Computed values

Calculations on Na6NP [P-6m2] with PBE0 yield a calculated direct band gap of 0.963 eV. With PBE+U, we obtain for GdAgTi2O6 [Pmc21] a formation energy from the elements of -3.13 eV atom⁻¹. With GGA-PBE, we obtain for LuYCo₄ [F4̄3m, #216] (collinear AFM, moments changing sign from one (001) plane to the next) a magnetic moment per atom of 0.00 μB per atom. With PET-MAD-S 1.6 (machine-learned potential), we obtain for ordered In₀.₅Ga₀.₅N [P3m1, #156] (under 4 GPa) a volume per atom of 13.1 Å3/atom. Calculations on CoNiC2 [P4/mmm] (on the lattice of CoNiB2) with LDA yield a mean NN distance of 2.116 Å and a mean bond length between the C site and its 14 nearest neighbours of 2.272 Å. With PBE+D3(BJ), we obtain for ZrCl4 [C2/c] (on the lattice of TiCl4) (remark: without LO-TO splitting) a highest phonon wavenumber at q = 0 (without LO–TO splitting) of 396 1/cm. With GGA-PBE, we obtain for W₃Ni [Pm3̄m, #221] (remark: doubtful: it includes the strain energy of another functional's geometry) a formation energy from the elements of 0.19 eV atom⁻¹. With r²SCAN, we obtain for ordered AlP₀.₂As₀.₈ [R3m, #160] (remark: doubtful: it includes the strain energy of another functional's geometry) a formation energy from the elements of -0.65 eV atom⁻¹. With GGA-PBEsol, we obtain for a sheet of ordered Hf₀.₆Zr₀.₄S₂ (+0.5% uniaxial strain along the shortest lattice vector) an electron affinity χ of 5.28 eV. Calculations on Pd₄Ni₃ [R3̄m, #166] (collinear AFM, moments changing sign from one (112̄0) plane to the next) with r²SCAN yield a magnetic moment per atom of 0.00 μB per atom. Calculations on ordered PbZr₀.₅Ti₀.₅O₃ [Pmm2, #25] (shear strain of +2.25% between the [100] and [001] directions) with MACE-MPA-0 (machine-learned potential) yield an energy relative to the unstrained structure of 0.407 meV/atom and a shearing stress of 0.430 GPa. With GGA-PBE, we obtain for ordered Ga₀.₈Al₀.₂P [I4̄, #82] (in the unit cell of Ga₄AlAs₅) an orientationally averaged effective hole mass (harmonic average) of 0.179 m_0. With SevenNet-0+D3(BJ) (machine-learned potential), we obtain for NaCuO [I4/mmm, #139] a formation energy from the elements of -1.01 eV atom⁻¹. With HSE03, we obtain for a sheet of ordered W₀.₅Mo₀.₅Te₂ (+3% uniaxial strain along the shortest lattice vector) (remark: doubtful: the k-points may have missed a band edge, or a crossing of bands) an ionization energy of 5.07 eV. With LDA, we obtain for MnAl [P4/mmm] a volume per atom of 12.3 Å3/atom. With PET-MAD-S 1.6 (machine-learned potential), we obtain for NbVSi2 [Pmmm] a softest optical mode frequency at q = 0 (negative if unstable) of -163.2 1/cm. Calculations on CaMnTe2 [C2/m] (-1.5% uniaxial strain along [010]) with GGA-PBE yield a calculated band gap of 0.50 eV. Calculations on CuAu-type LiBi (under 2 GPa) with GGA-PBE (remark: without LO-TO splitting) yield a highest phonon wavenumber at q = 0 (without LO–TO splitting) of 284 1/cm. Calculations on cadmium germanium diphosphide (CdGeP₂) [P4̄m2, #115] (under 2 GPa) with GGA-PBE (remark: doubtful) yield a density of states within about 0.2 eV of the Fermi energy of 0.060 states/eV per atom. Calculations on WRu₂Co [P4/mmm, #123] with MACE-MPA-0 (machine-learned potential) yield a bulk modulus of 312 GPa. Experimentally, SiC (F-43m) has a formation enthalpy of -73.1 kJ/mol (give or take 0.033, at 298 K). With LAK, we obtain for rock-salt SiC [Fm-3m] (remark: doubtful: it includes the strain energy of another functional's geometry) a formation energy from the elements of 0.61 eV atom⁻¹. With GGA-PBEsol, we obtain for Mg₅CdO₆ [C2/m, #12] (-0.75% isotropic strain within the (001) plane) an energy relative to the unstrained structure of 1.366 meV/atom and a ⟨σ_∥⟩ (tension positive) of -2.662 GPa. Calculations on NbWS₃Se [P3m1, #156] (-1.2% isotropic strain within the (0001) plane) with PBE+D3(BJ) (remark: doubtful: the average over energy may be far from the value at the Fermi level itself, and can even change the other way) yield a density of states within about 0.2 eV of the Fermi energy of 0.443 states/eV per atom. Calculations on MnCo3PbGa3 [R3] (+1% biaxial strain in the (0001) plane) with GGA-PBEsol yield a volume per atom of 14.0 Å3/atom. With LAK, we obtain for ordered InGa₀.₅Al₀.₅S₃ [P6̄m2, #187] (under 1 GPa) an electron effective mass m* of 0.21 m_0. Calculations on titanium disulphide (TiS₂) [P6₃/mmc, #194] (under 4 GPa) with GGA-PBEsol yield a D(E_F) of 0.303 states/eV per atom and an enthalpy difference with respect to the P42/nmc structure of -162.9 meV/atom. As measured, WSSe (alloy, P63/mmc) has an optical gap of 1.77 eV (1 layer, micro-photoluminescence peak). With HSE06@PBE, we obtain for WSSe [R3m, #160] (under 3 GPa) a calculated direct band gap of 2.400 eV. Calculations on NbTaC [R3m, #160] with GGA-PBEsol yield a calculated band gap of 0.00 eV. Calculations on indium(II) sulfide (InS) [R3m, #160] with SevenNet-0+D3(BJ) (machine-learned potential) yield a Voigt–Reuss–Hill shear modulus of 16.10 GPa, a Hill Young's modulus E_H of 42.05 GPa, an elastic stiffness constant C11 of 85.74 GPa, an elastic stiffness constant C12 of 35.87 GPa, an elastic stiffness constant C13 of 14.78 GPa and an elastic stiffness constant C33 of 46.08 GPa. With GGA-PBEsol, we obtain for Hg₂NI [R3m, #160] (under 2 GPa) a density of states within about 0.2 eV of the Fermi energy of 0.088 states/eV per atom. In the lab, TiCo2Al (Fm-3m) shows an ordered moment of 0.35 μB (for Co). Calculations on TiCo2Al [P4/mmm] with GGA-PBEsol yield a density of states within about 0.2 eV of the Fermi energy of 0.602 states/eV per atom, a Fermi-surface average of v_F of 2.845 10⁵ m/s, an electron spin polarization in an energy window around E_F of 29.19 % and a maximum local spin moment of 0.472 μ_B. Calculations on GeSiN₂O [Cm, #8] (-1.5% isotropic strain within the (001) plane) with GGA-PBE yield a calculated direct band gap of 3.601 eV.